First-principles data

Ge1 Ni2 [Pnma]
functional: r2SCAN
calculated band-gap energy: 0.00 eV

Cu1 Mg1 O2, two-dimensional crystal, constrained to the SnMgO2 lattice
functional: PBE
total magnetic moment per atom: 0.25 μB/atom

Ge8 S3 Se3 Te2 [Pm]
functional: rev-vdW-DF2
volume per atom: 23.8 Å³/atom

ordered AlSe0.5S0.5, two-dimensional crystal
functional: LDA
EA: 4.11 eV

Mo3 S3 Se5 W1 [Pm]
functional: r²SCAN+rVV10
calculated lowest direct band-gap energy E_dir: 1.213 eV

Ca1 Hf1 O6 Sr1 Zr1 [F-43m]
functional: HSE06@PBE
calculated lowest direct band-gap energy E_dir: 5.383 eV

Cu1 Na1 Se1 [P4/nmm]
functional: PBE
unit-cell parameter a: 4.106 angstrom
unit-cell parameter c: 6.898 angstrom
crystal density: 4.727 g/cm³
mean nearest-neighbour (NN) spacing: 2.712 angstrom
minimum first-shell coordination distance d_min of Se: 2.564 angstrom
distance from Se to its farthest first-shell neighbor: 2.564 angstrom
measured: a = 4.1, c = 6.82 Å (diffraction)

wurtzite MgO [P6_3mc], +1.6% axial strain in the [11-20] direction
functional: PBEsol
average lateral strain: -1.088 %

Ce2 Hf1 O6 [Immm]
functional: MACE-MPA-0 (machine-learned potential)
VRH shear modulus G: 65.39 GPa
aggregate Young's modulus Y (VRH): 176.7 GPa
E − E(P-3m1): 2.96 meV per atom
Hill-averaged Poisson ratio: 0.351
longitudinal acoustic velocity (polycrystalline average): 5.947 km s⁻¹
transverse elastic wave velocity in the polycrystal: 2.846 km s⁻¹

ZrTi3O8 [P2/m], -3% biaxial strain in the (100) plane
functional: PET-OMAD-S (machine-learned potential)
volume per atom: 10.6 Å³/atom

Cd1 O6 Zn5 [P3m1]
functional: PBEsol
elastic modulus C33: 216.0 GPa
elastic modulus C44: 26.62 GPa
Hill-averaged Poisson ratio: 0.384
longitudinal acoustic velocity (polycrystalline average): 5.488 km s⁻¹
transverse elastic wave velocity in the polycrystal: 2.378 km s⁻¹
Debye temperature (elastic): 345.4 K

hexagonal MoP, (0001) biaxial strain, ε = +2.4%
functional: optB88-vdW
DOS within ~0.2 eV of E_F: 0.487 states/eV per atom
average electron speed at the Fermi level: 5.174 10⁵ m/s
mean in-plane stress (negative in compression): 7.723 GPa